AM05 run on NbAsP (space group C2/m) finished: volume = 17 Å³/atom
r²SCAN run on Li2SiS3 (space group Cmc21), at 8 gigapascals finished: volume = 17 Å³/atom
mBEEF run on Ta2WCo (space group Fm-3m) finished: volume = 15 Å³/atom
HISS run on Ti3MoIr2 (space group Cmmm) finished: volume = 15 Å³/atom
GGA-PBEsol run on Cu3SbSe4 (space group P-43m) finished: volume = 22 Å³/atom [experimental value: Cu3SbSe4 (I-42m): volume = 22.59 Å³/atom (diffraction)]
r²SCAN run on ordered Ba0.5Sr0.5CoGaSn2 (space group Amm2) finished: volume = 23 Å³/atom
optPBE-vdW run on Mg2NiZn (space group Fm-3m) finished: volume = 16 Å³/atom
MS-PBEl run on InO (space group Immm) finished: volume = 19 Å³/atom
r²SCAN run on BaCu2Ni (space group R3m) finished: volume = 21 Å³/atom
DFT-LDA run on ordered GeS0.5Te0.5 (space group Pmn21) finished: volume = 23 Å³/atom
GGA-PBEsol run on AgZnPO4 (space group I-4), -0.8% biaxial strain in the (001) plane finished: volume = 14 Å³/atom [experimental value: unstrained AgZnPO4 (P21/c): volume = 14.08 Å³/atom (296 K, diffraction)]
PET-OMat-S (machine-learned potential) run on Ag5Si (space group P-62m) finished: volume = 17 Å³/atom